Computed values

When monoclinic In11Rb12GeAs12 (space group Cm) is calculated with HSE, the calculated widest gap in the density of states around EF is 0.446 eV and the calculated HOMO-LUMO gap is 0.000 eV.
In experiments on undoped ZnLaAsO (tetragonal ZrCuSiAs-type, P4/nmm), the band gap is 1.5 eV (quoted from earlier work). We ran DD-r2SCANH on a Sb-for-As substitution (SbAs) in ZrCuSiAs-type ZnLaAsO (dopant: Sb, 25%) and found that its calculated widest gap in the density of states around EF is 1.319 eV and its calculated HOMO-LUMO gap is 1.319 eV.